HSE03 predicts that a sheet of W2MoTe3Se3 (remark: doubtful) has an E$_{vac}$ − E$_{CBM}$ of 3.61 eV. DFT (LDA) predicts that a nanosheet of trigonal InGaSe$_{2}$ (space group P3m1, trigonal) (2 layers) (remark: doubtful) has an E$_{vac}$ − E$_{CBM}$ of 4.85 eV. PW91 gives the rhombohedral Cd$_{5}$S$_{4}$Se (11$\bar{2}$0) surface (space group R3m, rhombohedral) (8.3 Å film) an E$_{vac}$ − E$_{CBM}$ of 4.03 eV. HSE06@PBE predicts that the monoclinic zinc metasilicate (100) surface (space group C2/m, monoclinic) (11.8 Å film) has an E$_{vac}$ − E$_{CBM}$ of 4.68 eV. As measured, GaAs (F-43m) has an electron affinity of 4.09 eV. DFT-PBEsol predicts that the rhombohedral gallium(III) arsenide (0001) surface (space group R$\bar{3}$m, rhombohedral) (6.7 Å film) has an E$_{vac}$ − E$_{CBM}$ of 3.91 eV. HSE06@PBE predicts that the (010) surface of InAl3As4 (space group Cm) (8.2 Å film) has an E$_{vac}$ − E$_{CBM}$ of 3.85 eV. HSE06@PBE predicts that a sheet of PtZnO2 (space group P4/nmm) (1 layer) has an E$_{vac}$ − E$_{CBM}$ of 4.53 eV. LAK predicts that a nanosheet of AlIn$_{5}$Se$_{6}$ (remark: doubtful) has an E$_{vac}$ − E$_{CBM}$ of 3.90 eV. rVV10 gives a nanosheet of monoclinic SnGeSb$_{4}$Se$_{4}$Te$_{4}$ (space group Cm, monoclinic) (1 layer) (remark: doubtful) an E$_{vac}$ − E$_{CBM}$ of 4.94 eV. rSCAN predicts that a nanosheet of Mg$_{2}$Br$_{3}$Cl has an E$_{vac}$ − E$_{CBM}$ of 2.85 eV. DFT-PBE predicts that the (11-20) surface of LiAlS2 (space group R3m) (5.7 Å film) has an E$_{vac}$ − E$_{CBM}$ of 4.06 eV. HSE06@PBE predicts that the trigonal InGaN$_{2}$ (11$\bar{2}$0) surface (space group P3m1, trigonal) (5.0 Å film) has an E$_{vac}$ − E$_{CBM}$ of 4.49 eV. PBE+D3(BJ) predicts that the trigonal lithium gallium sulfide (10$\bar{1}$0) surface (space group P$\bar{3}$m1, trigonal) (15.3 Å film) has an E$_{vac}$ − E$_{CBM}$ of 4.79 eV. DFT-PBE predicts that the trigonal In$_{3}$PAsSb (11$\bar{2}$0) surface (space group P3m1, trigonal) (6.5 Å film) has an E$_{vac}$ − E$_{CBM}$ of 4.49 eV. vdW-DF-cx gives the tetragonal TiZrO$_{4}$ (100) surface (space group P$\bar{4}$2$_{1}$m, tetragonal) (9.5 Å film) an E$_{vac}$ − E$_{CBM}$ of 4.39 eV. In experiments on CsI (Pm-3m), the electron affinity is 0.1 eV. DFT (LDA) gives the B1 cesium iodide (001) surface (7.6 Å film) an E$_{vac}$ − E$_{CBM}$ of 1.06 eV. Measurements on HfO2 (phase not stated) find an electron affinity of 2.5 eV. DFT-PBEsol gives the orthorhombic hafnium dioxide (100) surface (space group Pca2$_{1}$, orthorhombic) (5.2 Å film) an E$_{vac}$ − E$_{CBM}$ of 3.33 eV. RPBE gives the hexagonal TiSiC$_{2}$ (11$\bar{2}$0) surface (space group P6$_{3}$mc, hexagonal) (6.4 Å film) an E$_{vac}$ − E$_{CBM}$ of 3.03 eV. HSE06@PBE predicts that the monoclinic Zn$_{6}$SeTe$_{5}$ (100) surface (space group C2, monoclinic) (19.1 Å film) has an E$_{vac}$ − E$_{CBM}$ of 3.36 eV. DFT-HSE06 gives the orthorhombic Sn$_{2}$SSe (100) surface (space group Pmn2$_{1}$, orthorhombic) (6.2 Å film) an E$_{vac}$ − E$_{CBM}$ of 4.25 eV. PBE+D3 predicts that a nanosheet of rhombohedral AsSbSTe$_{2}$ (space group R3m, rhombohedral) (3 layers) (remark: doubtful) has an E$_{vac}$ − E$_{CBM}$ of 3.93 eV. PBE+D3(BJ) gives the trigonal AlB$_{2}$P$_{2}$Sb (11$\bar{2}$0) surface (space group P3m1, trigonal) (7.2 Å film) an E$_{vac}$ − E$_{CBM}$ of 4.55 eV. DFT-PBE gives the monoclinic WMo$_{2}$AlN$_{4}$ (010) surface (space group Cm, monoclinic) (6.2 Å film) an E$_{vac}$ − E$_{CBM}$ of 3.83 eV. When CdS (P63mc) is measured, the electron affinity is 4.8 eV (single crystal, photoemission). DFT-PBE gives the wurtzite cadmium(II) sulfide (10$\bar{1}$0) surface (space group P6$_{3}$mc, hexagonal) (14.3 Å film) an E$_{vac}$ − E$_{CBM}$ of 4.46 eV. PBEsol+D3(BJ) gives a (110)-cut slab of cadmium telluride (about 12 Å thick) an E$_{vac}$ − E$_{CBM}$ of 4.08 eV. Experimentally, MgO (rocksalt, Fm-3m) has an electron affinity of 0.85 eV (300 K). DFT-HSE06 predicts that the wurtzite magnesia (11$\bar{2}$0) surface (9.9 Å film) has an E$_{vac}$ − E$_{CBM}$ of 2.08 eV. DFT-r2SCAN predicts that the (110) facet of sinoite (disilicon dinitride oxide) (4.7 Å film) has an E$_{vac}$ − E$_{CBM}$ of 3.02 eV. DFT-PBEsol gives a neutral W vacancy in a sheet of WSSe (36-atom cell) (remark: doubtful) an E$_{vac}$ − E$_{CBM}$ of 4.77 eV. When V2O5 (Pmmn) is measured, the electron affinity is 6.46 eV. DFT-PBEsol gives the alpha-vanadia (010) surface (space group Pmmn, orthorhombic) (5.8 Å film) an E$_{vac}$ − E$_{CBM}$ of 5.14 eV. DFT-HSE06 gives a (111)-cut slab of calcium fluoride (about 9 Å thick, with Cl for the outermost F) an E$_{vac}$ − E$_{CBM}$ of 2.65 eV. As measured, GeSe (Pnma) has an electron affinity of 4.27 eV (ionisation energy less the band gap). rev-vdW-DF2 predicts that a nanosheet of α-germanium monoselenide (space group Pnma, orthorhombic) (2 layers) has an E$_{vac}$ − E$_{CBM}$ of 3.73 eV. HSE06@PBE gives the trigonal InGaP$_{2}$ (11$\bar{2}$0) surface (space group P3m1, trigonal) (8.0 Å film) an E$_{vac}$ − E$_{CBM}$ of 3.49 eV.